DFT results

| formula | space group | system | observed | functional | remark | result |
|---|---|---|---|---|---|---|
| PtSn4-type IrSn$_{4}$ | - | (001) surface, 12.6 Å film | - | PBEsol | - | γ$_{surf}$ 1.08 J/m2 |
| SrCuO2 | Cmcm | - | - | PBE | - | density of states within about 0.2 eV of the Fermi energy 0.178 states/eV per atom |
| GeSiN$_{2}$O | Cm | (010) surface, 6.0 Å film | - | r2SCAN+rVV10 | - | γ$_{surf}$ 2.19 J/m2 |
| L12 Au$_{3}$Cu | - | (111) surface, 9.2 Å film | - | PBEsol | - | workfunction 5.13 eV |
| GeSi$_{2}$ | Imm2 | neutral germanium antisite on the silicon site (next to 4 Si), 30-atom cell | - | r²SCAN | doubtful: the k-points may have missed a band edge, or a crossing of bands | computed maximum bandgap in the neighbourhood of the Fermi energy 0.825 eV; computed gap between the highest occupied and lowest unoccupied levels 0.825 eV |
| Rb2ClBr | P4/mmm | (110) surface, 5.8 Å film | - | PBE | - | E$_{vac}$ − E$_{CBM}$ 1.54 eV |
| SrCu$_{2}$Sb$_{2}$ | P4/nmm | (100) surface, 4.6 Å film | - | vdW-DF | - | γ$_{surf}$ 0.60 J/m2 |
| Cs$_{3}$CuO | P6$_{3}$/mmc | - | - | SevenNet-l3i5 (machine-learned potential) | - | ΔH$_{f}$ -0.35 eV per atom |
| HfSnSi2O8 | I-4 | - | - | r²SCAN | - | electron effective mass m* 0.49 m₀ |
| MgPb | C2/m | - | - | PBEsol | - | unit cell dimension a 11.31 Å; b-axis length 3.431 Å; c-axis length 5.385 Å; mass per unit volume 7.606 g/cm^3; average nearest-neighbor distance ⟨d$_{NN}$⟩ 3.107 Å; conventional-cell β 104.7 ° |
| Pt$_{3}$Ag$_{2}$Au | P4/mmm | - | - | PBE | - | computed VBM–CBM gap 0.00 eV |
| Sc$_{2}$InGaO$_{6}$ | R3 | neutral copper interstitial, 40-atom cell, from the pure elements | - | r²SCAN | - | defect formation energy 4.85 eV |
| TiSn$_{2}$Se$_{6}$ | P$\bar{3}$m1 | bismuth-for-tin substitution, 1 in 8 | - | optB88-vdW | doubtful | M$_{tot}$ per cell 0.226 μ_B; maximum local spin moment 0.015 μ_B |
| zinc-blende AlP | F-43m | (110) surface, 9.6 Å film | - | LDA | - | IP 5.86 eV |
| InGaZnO$_{4}$ | R3m | neutral lithium interstitial, 28-atom cell | undoped InGaZnO4 (R-3m): band gap = 3.27 eV (powder, optical gap) | PBE | - | computed maximum bandgap in the neighbourhood of the Fermi energy 1.191 eV; computed gap between the highest occupied and lowest unoccupied levels 0.000 eV |
| MoTaSTe3 | P3m1 | Bi substituting for Te (site 3 of 3), 8.33% Bi | - | LDA | doubtful | density of states within about 0.4 eV of the Fermi energy 0.551 states/eV per atom |
| HfTi$_{3}$N$_{2}$ | Amm2 | (010) surface, 13.9 Å film | - | r²SCAN | - | average nearest-neighbor distance ⟨d$_{NN}$⟩ 2.082 Å; film thickness measured between the outermost atomic centers 13.01 Å; smallest interatomic separation 1.998 Å |
| Cd₃SSeTe | Cm | - | - | PBE | - | ΔH$_{f}$ -0.55 eV per atom |
| Y$_{4}$InCu$_{3}$ | Im$\bar{3}$m | - | - | PBEsol | - | bulk modulus 73 GPa |
| 4H-SiC | P63mc | neutral C vacancy (site 1 of 2), 72-atom cell | - | PBE | doubtful | M$_{tot}$ per cell 2 μ_B |
| Cd$_{5}$ZnSe$_{3}$Te$_{3}$ | Cm | - | - | PBEsol | - | hole effective mass (harmonic mean over directions) 0.136 m₀ |
| rutile GeO$_{2}$ | P4$_{2}$/mnm | (100) surface, 4.4 Å film | - | PET-OMat-S (machine-learned potential) | - | γ$_{surf}$ 0.78 J/m2 |
| GaSb | I-4m2 | - | - | LDA (VWN) | - | density of states within about 0.2 eV of the Fermi energy 0.397 states/eV per atom; mean Fermi velocity ⟨v$_{F}$⟩ 11.79 10⁵ m/s |
| Ga | - | thin film exposing the (010) face, about 12 Å thick, with As for the outermost Ga | - | PBE+D3(BJ) | - | workfunction 4.65 eV |
| NiAuSn$_{8}$ | C222 | (010) surface, 17.5 Å film | - | LDA | doubtful: it includes the strain energy of another functional's geometry | γ$_{surf}$ 0.54 J/m2 |
| Bi$_{2}$PCl$_{2}$I | Pmn2$_{1}$ | - | - | PBE+D3(BJ) | - | VRH shear modulus G 8.62 GPa; isotropic Young's modulus in the Voigt–Reuss–Hill (VRH) scheme 22.62 GPa; VRH Poisson's ratio 0.312; hole effective mass (harmonic mean over directions) 0.934 m₀ |
| W5Mo2 | C2/m | (001) surface, 5.3 Å film | - | PBE | - | density of states within about 0.2 eV of the Fermi energy 1.149 states/eV per atom |
| Ga$_{3}$AsPN | P2$_{1}$ | - | - | PBEsol | - | mass per unit volume 5.255 g/cm^3; average nearest-neighbor distance ⟨d$_{NN}$⟩ 2.113 Å; unit cell dimension a 6.316 Å; b-axis length 5.979 Å; c-axis length 6.347 Å; conventional-cell β 119.8 ° |
| CuAgBr2 | R3m | (11-20) surface, 6.1 Å film | - | PBE+D3(BJ) | doubtful: it includes the strain energy of another functional's geometry | γ$_{surf}$ 0.15 J/m2 |
| cubic perovskite SrNbO3 | Pm-3m | - | - | r²SCAN | - | density of states within about 0.4 eV of the Fermi energy 0.250 states/eV per atom |
| TlBiTe$_{2}$ | R$\bar{3}$m | (11$\bar{2}$0) surface, 6.7 Å film | - | PBEsol | - | average nearest-neighbor distance ⟨d$_{NN}$⟩ 3.127 Å; film thickness measured between the outermost atomic centers 4.576 Å; smallest interatomic separation 3.032 Å |
| ZnSiN$_{2}$ | P3m1 | neutral silicon vacancy, 36-atom cell, from the pure elements | - | PET-OMat-S (machine-learned potential) | - | defect formation energy 4.20 eV |